Computed values

zinc-blende AlP in F-43m was studied in GLLB-SC, where its m_e* equals 0.33 m_0. cubic CoZrF₆ in Fm3̄m, no. 225 was studied in r2SCAN, where its spin polarization near the Fermi level equals -100 % and its largest single-site spin moment (m_max) equals 2.635 μ_B. Experiment gives unstrained SiC (α, P63mc) an electron mass of 0.6 m_e (averaged effective mass). Within PBE, 8H-SiC in P6₃mc, no. 186 (-1.5% uniaxial strain parallel to [112̄0]) is found to have a m_e* of 0.38 m_0. In experiments on S (orthorhombic (rhombic), Fddd) at ambient pressure, the highest zone-centre phonon is 473 cm⁻¹ (polycrystal, 300 K, Raman-active Ag internal mode, Raman scattering). S in P3121 (at 1.5 GPa) was studied in PBE+D4 (remark: without LO-TO splitting), where its highest phonon wavenumber at q = 0 (without LO–TO splitting) equals 445 1/cm. Within SevenNet-l3i5 (machine-learned potential), orthorhombic ordered Mg₀.₅Zn₀.₅O in Cmmm, no. 65 is found to have a cell volume per atom of 13 Å3/atom. Within LDA, tetragonal GeBiSbSe₄ in I4̄m2, no. 119 is found to have a cell volume per atom of 26 Å3/atom. Experimentally, AgIn0.5Ga0.5Te2 (alloy, I-42d) has a band gap of 1.16 eV (film, 295 K, optical absorption edge). Within PBE, orthorhombic ordered AgIn₀.₅Ga₀.₅Te₂ in Aem2, no. 39 is found to have a calculated bandgap energy of 0.0 eV. Within PBE, monoclinic ordered Sn₀.₅Ge₀.₅O₂ in P2₁/c, no. 14 is found to have a calculated lowest direct bandgap of 0.732 eV. rhombohedral AlZrN₂ in R3̄m, no. 166 was studied in PBE, where its DOS within ~0.2 eV of E_F equals 0.243 states/eV per atom and its average band velocity magnitude at E_F equals 6.868 10⁵ m/s. Within PBE, orthorhombic TiTaNb₅Ru₇ in Amm2, no. 38 (under uniaxial strain of +2% in the [100] direction, other dimensions fixed) is found to have an average nearest-neighbor distance of 2.678 Å, a shortest bond length from Ru to its first coordination sphere of 2.585 Å and a d_max from Ru to its first coordination shell of 3.141 Å. rhombohedral ordered Sn₀.₆Ge₀.₃Si₀.₁ in R3m, no. 160 was studied in PBE, where its cell length a equals 4.433 Å, its lattice parameter c equals 54.76 Å, its ρ equals 5.122 g/cc, its average nearest-neighbor distance equals 2.683 Å, its shortest bond length from Sn to its first coordination sphere equals 2.622 Å and its d_max from Sn to its first coordination shell equals 2.872 Å. Within rVV10, orthorhombic HfGeTi₂O₈ in Pmm2, no. 25 (-2% biaxial strain parallel to (001)) is found to have a calculated bandgap energy of 2.3 eV.